Calculated properties

LaCr3As3 (Pnma) by r²SCAN+rVV10 -> density 6.33 g/cc, decomposition energy (negative if stable) 111 meV/atom, E_coh 4.17 eV/atom, electronic density of states at the Fermi level N(E_F) 0.35 per eV per atom
(001)-oriented Sr2ScO3Cl surface (P-421m) by r²SCAN+rVV10 -> ionisation energy 6.2 eV
YCo4Si (Cmmm) by r2SCAN meta-GGA -> formation energy -0.3 eV/atom
B14Se5 (P21/m) by r²SCAN+rVV10 -> net spin moment 0.0 μB per atom
K2LiIrH6 (Fm-3m) by HSE06 hybrid DFT -> calculated minimum direct band gap 3.91 eV, calculated energy gap including spin-orbit interaction 3.55 eV
LaSc2Ge3 (P63/mmc) by r2SCAN meta-GGA -> formation energy -0.8 eV/atom
Sc6Fe16Si7 (I4/mmm) by r2SCAN meta-GGA -> maximum on-site magnetic moment 2.54 μ_B, J_s 0.00 T, unsigned degree of spin polarisation at E_F 0.00 %, magnetic energy difference ΔE = E_other − E_FM (lowest-energy other order) -7 meV per magnetic atom
Ba3Ir2O9 (R-3m) by r2SCAN meta-GGA -> density 7.98 g/cc, decomposition energy (negative if stable) 10 meV/atom, E_coh 5.18 eV/atom
AgTaS3 (P-1) by G0W0 with spin-orbit coupling -> calculated band gap 1.3 eV
AgF2 (Pna21), bands: r2scan by r2SCAN meta-GGA -> W (frontier d-orbital bandwidth) 1.55 eV, magnitude of the largest tight-binding hopping matrix element of the frontier d bands 0.219 eV, spread in frontier d-orbital energies ε_d 0.00 eV
La2AlSe5 (P21/c) by r²SCAN+rVV10 -> formation energy -1.8 eV/atom
FeRuSi2 (P21) by r2SCAN meta-GGA -> maximum on-site magnetic moment 2.03 μ_B, J_s 0.00 T, unsigned degree of spin polarisation at E_F 0.00 %, magnetic energy difference ΔE = E_other − E_FM (lowest-energy other order) -7 meV per magnetic atom
MnAl4 (Cmcm), double counting: fixed, bands: r2scan, kelvin: 600 by r²SCAN+DMFT at 600 K with a fixed double counting -> DMFT magnetic-ion character of the band-edge states (lesser of the two edge values, 0 if there is no gap or a broad band defines it) 0.00 %
IrVO3 (P4/nmm) by r²SCAN+U -> V/N 13 Å^3/atom
HfVO4 (I41/a) by HSE06 hybrid DFT -> calculated band gap 2.2 eV
PtTi2Te4 (R-3m) by r²SCAN+rVV10 -> V/N 26 Å^3/atom
InRuO3 (P31c) by r²SCAN+rVV10 -> V/N 12 Å^3/atom
Cs4CuGaTe4 (I-4) by r²SCAN+rVV10 -> formation energy -0.9 eV/atom
BaCu2S2 (I41/amd) by r2SCAN meta-GGA -> V/N 25 Å^3/atom; vs experiment: BaCu2S2 (Pnma): volume = 19.51 Å³/atom (diffraction)
Ga2Ge (Amm2) by r2SCAN meta-GGA -> net spin moment 0.0 μB per atom
Ni2Al6O11 (P-3) by r²SCAN+U -> shear modulus 145.7 GPa, Young's modulus E 363 GPa
ZnFe2GeN4 (P2221) by r2SCAN meta-GGA -> density 5.69 g/cc, decomposition energy (negative if stable) 11 meV/atom, E_coh 4.46 eV/atom
Ti2CO2 (Cmmm) by r²SCAN+rVV10 -> V/N 10 Å^3/atom
lanthanum orthoferrite (LaFeO3) by r2SCAN meta-GGA -> net spin moment 0.0 μB per atom; vs experiment: saturation moment per atom = 0.0088 μB (orthorhombic perovskite, single crystal, in a saturating field, weak ferromagnetic moment of canted antiferromagnet)